Computed values

Q: What does GFN1-xTB (tight binding) give for ordered Ge0.125Si0.875C in #156 (+1.5% [0001] uniaxial strain, lateral dimensions fixed)?
A: The mean electron effective mass is 0.60 m_e.

Task: estimate the r²SCAN+SOC result for ordered Cd0.5Hg0.5O in #123.
Answer: density of states within about 0.2 eV of the Fermi level 0.143 states/eV per atom

Q: What does PBE give for MnPtGa in #216 (remark: not the ground state)?
A: The formation energy is -0.37 eV/atom.

Task: estimate the GLLB-SC result for PbGeO2 in #8 (under an applied pressure of 8 GPa) (remark: doubtful).
Answer: hole mass (harmonic mean over directions) 1.909 m_e

Task: estimate the LDA result for CsSbF6 in R-3.
Answer: volume 16.0 Å³/atom
When it is measured, the volume is 18.62 Å³/atom (diffraction).

Task: estimate the PBE result for a sheet of Bi2Sb4Se3Te6 (+4% biaxial strain in its plane).
Answer: electron affinity 5.01 eV

Task: estimate the PBE0 result for Ge2N2O in #36.
Answer: theoretical band gap 5.14 eV

Q: What does WC give for Fe3Pd in #187?
A: The density of states within about 0.2 eV of the Fermi level is 1.188 states/eV per atom, the mean Fermi velocity is 2.381 10⁵ m/s, the spin polarisation near the Fermi level is -73.36 % and the largest spin moment on one atom is 2.792 μB.

Q: What does HSE06 give for Cd2Ti2P3Cl3 in C2/m?
A: The theoretical smallest direct gap is 1.348 eV.

Task: estimate the PBEsol result for FeCo4 in #12 (+3% [100] uniaxial strain, lateral dimensions fixed).
Answer: theoretical band gap 0.00 eV

Q: What does B3LYP give for ordered Ge0.5Si0.5O2 in #216?
A: The theoretical smallest direct gap is 6.371 eV.

Q: What does LAK give for WTa3O8 in #47 (+1.6% [100] uniaxial strain, lateral dimensions fixed)?
A: The density of states within about 0.4 eV of the Fermi level is 0.422 states/eV per atom.